| crystal | symmetry | case | method | remark | result | observed |
|---|---|---|---|---|---|---|
| HfI4 | P2/c, No. 13 | zirconium-for-hafnium substitution (ZrHf), with 25% zirconium | HSE06+D3 | - | calculated widest gap near the Fermi level 2.958 eV; calculated gap between filled and empty levels 2.958 eV | - |
| ordered ZnS0.25Se0.75 | I-42m, No. 121 | - | DFT-r2SCAN | - | calculated widest gap near the Fermi level 2.047 eV; calculated gap between filled and empty levels 2.047 eV | - |
| Zn3CdSTe3 | Pm, No. 6 | neutral tellurium vacancy (VTe) (site 2 of 3), periodic cell with 32 atoms | DD-r2SCANH | - | calculated widest gap near the Fermi level 2.269 eV; calculated gap between filled and empty levels 2.269 eV | - |
| KRbS | Pnma, No. 62 | - | HISS | - | calculated widest gap near the Fermi level 3.751 eV; calculated gap between filled and empty levels 3.751 eV | - |
| TiBaO3 | C222_1, No. 20 | - | PBEsol+U | - | calculated widest gap near the Fermi level 2.284 eV; calculated gap between filled and empty levels 2.284 eV | TiBaO3 (P4mm): band gap = 3.3 eV (n-type) |
| monazite-type CaSeO4 | - | nitrogen-for-oxygen substitution (NO) (site 4 of 4), on 1 of 16 sublattice sites | DFT-HSE06 | - | calculated widest gap near the Fermi level 2.886 eV; calculated gap between filled and empty levels 2.886 eV; net spin moment of the cell 1 μB; largest spin moment on one atom 0.630 μB | - |
| Al3Fe | P4_2/mnm, No. 136 | - | DFT-HSE06 | - | calculated widest gap near the Fermi level 0.705 eV; calculated gap between filled and empty levels 0.705 eV | - |
| In5Al3P3As5 | Pm | Te substituting for As (site 5 of 5), 1 in 10 | DFT (LDA) | - | calculated widest gap near the Fermi level 0.453 eV; calculated gap between filled and empty levels 0.000 eV | - |
| Mg3Zn5S5Te3 | P3m1 | Sb substituting for Zn (site 5 of 5), 1 in 15 | WC | - | calculated widest gap near the Fermi level 0.611 eV; calculated gap between filled and empty levels 0.000 eV | - |
| Al4TiGeO10 | Amm2 | N substituting for O (next to 2 Al and 1 Ti), 1 in 30 | DFT-r2SCAN | doubtful | calculated widest gap near the Fermi level 1.373 eV | - |
| ZnCdSiO4 | Cm, No. 8 | neutral zinc vacancy (VZn) (6-fold site), periodic cell with 28 atoms | B3PW91 | - | calculated widest gap near the Fermi level 1.886 eV; net spin moment of the cell 2 μB; largest spin moment on one atom 0.487 μB | - |
| pyrite-type GeN2 | Pa-3, No. 205 | chlorine-for-germanium substitution (ClGe), on 1 of 8 sublattice sites | r2SCAN0 | doubtful: the moment doesn't fit the electron count, so bands are partly filled on this k-mesh | calculated widest gap near the Fermi level 1.184 eV; calculated gap between filled and empty levels 0.000 eV; net spin moment of the cell 0.750 μB; largest spin moment on one atom 0.306 μB | - |
| ordered Sn0.5Ge2.5N4 | I-4, No. 82 | neutral tin-on-germanium antisite defect (SnGe) (site 2 of 2), periodic cell with 28 atoms | DFT-HSE06 | - | calculated widest gap near the Fermi level 2.798 eV; calculated gap between filled and empty levels 2.798 eV | - |
| Sc2S3 | Fddd | Y substituting for Sc (site 1 of 2), 1 in 16 | r2SCAN+rVV10 | - | calculated widest gap near the Fermi level 1.368 eV; calculated gap between filled and empty levels 1.368 eV | undoped Sc2S3 (Fddd): band gap = 2.53 eV (powder, diffuse reflection spectroscopy) |
| AgZnGaSe3 | Cm | - | r2SCANh | - | calculated widest gap near the Fermi level 1.155 eV; calculated gap between filled and empty levels 1.155 eV | - |
| Ge7SbSSe6Te | P1, No. 1 | near configuration | r2SCAN+rVV10 | - | calculated widest gap near the Fermi level 0.238 eV; calculated gap between filled and empty levels 0.238 eV | - |
| LaNa2O6I | R-3, No. 148 | chlorine-for-oxygen substitution (ClO), on 1 of 18 sublattice sites | r2SCAN+D3(BJ)-ATM | doubtful | calculated widest gap near the Fermi level 1.203 eV | - |
| Cd2MgSe3 | Cm, No. 8 | phosphorus-for-selenium substitution (PSe) (site 2 of 6), on 1 of 12 sublattice sites | DFT-HSE06 | doubtful: the run may have ended in a false, metastable or unconverged electronic or spin state | calculated widest gap near the Fermi level 1.719 eV; net spin moment of the cell 0.000 μB; largest spin moment on one atom 0.000 μB | - |
| MoO3-II | P21/m | Ru substituting for Mo, 1 in 8 | r2SCAN+rVV10 | - | calculated widest gap near the Fermi level 0.757 eV; calculated gap between filled and empty levels 0.757 eV | undoped MoO3 (Pnma): band gap = 2.8 eV (powder, diffuse reflectance) |
| Hg2BeTe3 | P3m1, No. 156 | - | DFT-HSE06 | - | calculated widest gap near the Fermi level 0.550 eV; calculated gap between filled and empty levels 0.550 eV | - |
| delafossite InCuO2 | R-3m, No. 166 | - | evGW@r2SCAN | - | calculated widest gap near the Fermi level 2.159 eV; calculated gap between filled and empty levels 2.159 eV | - |
| Hf5S6Se2Te2 | Cm, No. 8 | neutral tellurium vacancy (VTe) (site 1 of 2), periodic cell with 30 atoms | MS0 | - | calculated widest gap near the Fermi level 0.512 eV; calculated gap between filled and empty levels 0.000 eV | - |
| TlNbOF4 | C2 | Zr substituting for Nb, 1 in 4 | AM05 | - | calculated widest gap near the Fermi level 3.206 eV; calculated gap between filled and empty levels 0.000 eV | - |
| ordered Cd0.125Zn0.875O | P3m1, No. 156 | neutral oxygen vacancy (VO) (site 1 of 8), periodic cell with 48 atoms | DFT-HSE06 | - | calculated widest gap near the Fermi level 1.135 eV; calculated gap between filled and empty levels 1.135 eV | - |